According to DFT (PBE), Li2AgNbO4 [P-6m2] (at 4 GPa) has a volume of 12.5 Å³ per atom.
At the MACE-MPA-0 (machine-learned potential) level, Mg2HgZnO4 [P4mm] (remark: without LO-TO splitting) shows a highest zone-center phonon of 524 cm⁻¹.
According to optB88-vdW, PbGeF2I2 [R-3m] has a computed smallest direct gap of 2.122 eV.
At the MACE-MPA-0 (machine-learned potential) level, a sheet of ZrTe5 (+1.5% biaxial strain in its plane) shows an energy relative to the unstrained cell of 4.708 meV/atom and a mean in-plane stress, positive in tension of 1.041 N/m.
In the lab, unstrained YAl2Si2 (P-3m1) shows a = 4.195, c = 6.581 Å (diffraction). At the r2SCAN meta-GGA level, yttrium aluminum silicide (YAl2Si2) [P-3m1] (+1.2% uniaxial strain along [1-100]) shows a lattice constant a of 4.214 Å, a lattice constant c of 6.584 Å, a density of 3.290 g/cm³, a mean distance to the nearest neighbour of 2.594 Å, a shortest distance from Al to its first shell of neighbours of 2.500 Å and a longest distance from Al to its first shell of neighbours of 2.511 Å.
When FeNi3 (Pm-3m) at ambient pressure is measured, the volume is 11.14 Å³/atom (diffraction). According to r2SCAN meta-GGA, L12 FeNi3 [Pm-3m] (at 2.5 GPa) has a volume of 10.7 Å³ per atom.
According to PBE+D3, thortveitite-type In2Si2O7 has an electron effective mass of 0.35 electron masses.
According to DFT (PBEsol), double perovskite MoMgSr2O6 [I4/m] (+2.4% uniaxial strain along [100]) has an energy relative to the unstrained cell of 4.198 meV/atom and a uniaxial stress, positive in tension of 4.535 GPa.
At the LAK level, ZrSnS4 [P-4m2] (on the lattice of ZrSnSe4) (remark: doubtful) shows a density of states within about 0.2 eV of the Fermi level of 0.075 states/eV per atom.
At the DFT (PBE) level, MoSiC2 [P3m1] shows a density of states within about 0.2 eV of the Fermi level of 0.447 states/eV per atom.
At the rev-vdW-DF2 level, ReWSe3Te [P3m1] shows an elastic constant C33 of 48.09 GPa, an elastic constant C44 of 12.98 GPa and a Poisson's ratio (Hill average) of 0.235.
At the HSE06@PBE level, ordered Hg0.25Zn0.75S [Cm] shows a computed band gap of 2.11 eV.
At the SCAN level, HfSnO4 [Cmmm] (-1.5% uniaxial strain along [010]) shows an energy relative to the unstrained cell of 4.241 meV/atom and a uniaxial stress, positive in tension of -6.974 GPa.
According to rigid-ion Morse (force field), BaCaZr2O6 [Imm2] (-1.5% uniaxial strain along [100]) has an energy relative to the unstrained cell of 2.228 meV/atom and a uniaxial stress, positive in tension of -3.413 GPa.
According to DFT (PBEsol), ordered Sn0.75Ge0.25O2 [C2/m] (-2.4% uniaxial strain along [010]) has a hole mass (harmonic mean over directions) of 1.442 m_e, an energy relative to the unstrained cell of 7.080 meV/atom and a uniaxial stress, positive in tension of -8.180 GPa.
When MgAg (Pm-3m) is measured, the bulk modulus is 64.8 GPa (beta', single crystal, 350 K, from single-crystal elastic constants). According to MACE-MPA-0 (machine-learned potential), B2 MgAg [Pm-3m] has a bulk modulus of 58 GPa.
According to DFT (PBEsol), scandium titanium oxide (ScTiO3) [Pm-3m] (at 4 GPa) has a density of states within about 0.2 eV of the Fermi level of 0.503 states/eV per atom.
At the r2SCAN meta-GGA level, TaNbO4 [Pmmm] (+2.4% uniaxial strain along [010]) shows a density of states within about 0.4 eV of the Fermi level of 0.350 states/eV per atom and a uniaxial stress, positive in tension of 11.64 GPa.
At the PBE+D3(BJ) level, w-AlN shows a hole mass (harmonic mean over directions) of 0.619 m_e.
According to r2SCAN meta-GGA, ordered ZnS0.25Se0.25Te0.5 [P3m1] has a formation energy of -0.68 eV per atom.
At the PET-OMat-S (machine-learned potential) level, the Zr-W-Zn compound ZrWZn6 [P4/mmm] shows an elastic constant C44 of 85.12 GPa.
According to r2SCAN meta-GGA, Ga2BP3 [P3m1] (at 1.5 GPa) has a computed band gap of 1.11 eV.
At the optB88-vdW level, titanium rhenium sulfide (TiReS4) [P-3m1] (remark: doubtful) shows a density of states within about 0.4 eV of the Fermi level of 0.528 states/eV per atom.
According to DFT (PBE), alpha-berlinite (AlPO4) (at 10 GPa) has a change in volume of -19.04 %.
According to rVV10, ordered W0.25Mo0.75S2 [P-6m2] has an elastic constant C13 of 13.00 GPa, an elastic constant C33 of 56.85 GPa, an elastic constant C44 of 13.90 GPa and a Poisson's ratio (Hill average) of 0.240.
According to DFT (PBE), perovskite CdCsF3 (-2.4% biaxial strain in the (001) plane) (remark: doubtful) has a hole mass (harmonic mean over directions) of 0.985 m_e.
At the DFT (PBE) level, the Li-Mg-Sn compound Li2MgSn [Fm-3m] shows a density of states within about 0.2 eV of the Fermi level of 0.236 states/eV per atom and a mean Fermi velocity of 8.021 10⁵ m/s.
According to DFT (PBE), MgGeO3 [C2/m] has an electron effective mass of 0.35 electron masses.
According to r2SCAN meta-GGA, a two-dimensional structure of ordered W0.5Mo0.5S2 has an ionization energy of 6.00 eV.
According to CHGNet 0.3.0 (machine-learned potential), sodium niobium oxide (NaNbO3) [Pna21] has an energy relative to the Pm-3m structure of -24.10 meV/atom.
At the DFT (PBEsol) level, cadmium cobalt oxide (CdCoO2) [R-3m] (-1.2% biaxial strain in the (11-20) plane) shows a magnetic moment of 0.76 μB per atom.
At the HSE06@PBE level, ordered WS0.25Se1.75 [Pm] shows a computed smallest direct gap of 1.543 eV.